Calculated properties

compound  space group  system  method  remark  result  experimental value
LiCsSe  P4/nmm, no. 129  -  LDA  -  elastic Debye temperature 199.4 K  -
Rh2LiGe  Fm-3m, no. 225  on the lattice of LiCu2Ge  r²SCAN  -  phonon-limited resistivity at 300 K 3.4 μΩ cm  -
Cs2SiS3  C2/m, no. 12  -0.75% uniaxial strain along [010]  HSE06  -  calculated smallest direct gap 4.071 eV  -
CuV2  P21/m, no. 11  -  GGA-PBEsol  -  density of states within about 0.2 eV of the Fermi level 1.041 states/eV per atom; shear modulus (Hill average) 58.73 GPa; Young's modulus (Hill average) 159.5 GPa; Poisson's ratio (Hill average) 0.358; longitudinal speed of sound in a polycrystal 5.991 km/s; transverse speed of sound in a polycrystal 2.816 km/s  -
Hf2TaN2  R3m  -  r²SCAN  -  phonon-limited resistivity at 300 K 61.1 μΩ cm  -
NiCo3Pd2Pt2  C2/m, no. 12  -  GGA-PBEsol  -  net magnetic moment 0.98 μB/atom  -
Zn5MgS5Se  P3m1, no. 156  -  r²SCAN  -  hole mass (harmonic mean over directions) 0.469 m_e  -
Ni6VTa  Cmmm, no. 65  +1% uniaxial strain along [100]  r2SCAN+SOC  -  calculated band gap 0.00 eV  -
Al2CdZnBr8  P1, no. 1  -  HSE06+D3(BJ)  -  bulk modulus 12 GPa  -
W8AlC3  P422  -  r²SCAN  -  density 16.70 g/cm³; mean distance to the nearest neighbour 2.318 Å; lattice constant a 5.526 Å; lattice constant c 4.994 Å; mean distance from Al to its 10 nearest neighbours 2.513 Å; mean distance from C to its 10 nearest neighbours 2.387 Å  -
GaAlBaB2O7  R3, no. 146  -  SevenNet-0+D3(BJ) (machine-learned potential)  -  volume 15.5 Å³/atom  -
CuGa3As2Te2  P-4m2  +1% biaxial strain in the (110) plane  r²SCAN  -  lattice constant a 4.120 Å; lattice constant c 11.88 Å; density 5.580 g/cm³; mean distance to the nearest neighbour 2.510 Å; shortest distance from Cu to its first shell of neighbours 2.550 Å; longest distance from Cu to its first shell of neighbours 2.550 Å  -
ordered Mg0.5Zn0.5O  P-3m1, no. 164  -0.5% uniaxial strain along [0001]  r²SCAN  -  volume 9.5 Å³/atom  -
Ga4HgP4Se  R3m, no. 160  -  PBEsol+D3(BJ)  doubtful: it includes the strain energy of another functional's geometry  formation energy -0.30 eV/atom  -
Ga2PtRu  Fm-3m, no. 225  -  r²SCAN  -  electron-phonon coupling constant λ 0.291; electrons' mean free path at 300 K 13.86 nm  -
Li2TlGaTe4  I-4  -  optB88-vdW  -  calculated band gap 1.00 eV  -
Al4In2Sb3As3  P3m1, no. 156  -  HSE06  -  calculated band gap 0.36 eV  -
Ga2Co3Mn  P2/m, no. 10  -  mBEEF  -  density of states within about 0.4 eV of the Fermi level 0.593 states/eV per atom; spin polarisation near the Fermi level 7.73 %; largest spin moment on one atom 3.433 μB  -
ScI3  R-3, no. 148  +3% biaxial strain in the (0001) plane  DD-RSH-CAM  -  calculated smallest direct gap 4.287 eV  -
CrVB2  Amm2, no. 38  at 10 GPa  r²SCAN  -  calculated band gap 0.00 eV  -
LaScO3  P-6m2  -  GGA-PBEsol  -  long-wavelength refractive index (mean over directions) 2.002  LaScO3 (Pnma): refractive index = 2.15 (film, ellipsometry at 400 nm)
LiAu  I41/amd, no. 141  -  r²SCAN  -  density 10.95 g/cm³; mean distance to the nearest neighbour 2.737 Å; lattice constant a 3.870 Å; lattice constant c 8.261 Å; mean distance from the Li site to its 12 nearest neighbours 2.799 Å  -
Al2GaP3  I-4m2, no. 119  -2% biaxial strain in the (001) plane  HSE06  -  calculated band gap 2.10 eV  -
LuNaPo2  R-3m, no. 166  -  optB88-vdW  without LO-TO splitting  highest zone-center phonon frequency 148 cm-1  -
Cd5ZnMgTe7  Cm, no. 8  -  r2SCAN0  -  calculated band gap 2.75 eV  -
Zr5Mo  C2/m  +2.4% biaxial strain in the (001) plane  r²SCAN  -  lowest optical phonon at the zone centre (negative if imaginary) -42.63 cm⁻¹  -
VNa3S3Se  R3m, no. 160  -  GGA-PBEsol  -  static dielectric constant 3.3  -
FeAsO4  I41md, no. 109  -  GGA-PBEsol  -  density of states within about 0.4 eV of the Fermi level 0.253 states/eV per atom; spin polarisation near the Fermi level -68.80 %; shear modulus (Hill average) 129.3 GPa; Young's modulus (Hill average) 328.4 GPa; elastic constant C11 504.2 GPa; elastic constant C12 12.24 GPa  -
Ga2In2S3Se  P3m1, no. 156  at 1.5 GPa  HSE06+D3  -  lattice constant a 3.726 Å; lattice constant c 15.86 Å; density 4.740 g/cm³; mean distance to the nearest neighbour 2.445 Å; shortest distance from Ga to its first shell of neighbours 2.365 Å; longest distance from Ga to its first shell of neighbours 2.445 Å  -
MoBr6  P-31m, no. 162  at 4.5 GPa  PBEsol+DMFT  -  largest lasting moment of a d shell in the paramagnet 0.071 μB; largest instantaneous moment of a d shell 1.779 μB  -
In5N2P2Sb  R3m, no. 160  -  r²SCAN  -  volume 22.9 Å³/atom  -
Zn3MgSTe2Se  Pmm2, no. 25  -  PET-OMAD-S (machine-learned potential)  -  formation energy -0.64 eV/atom  -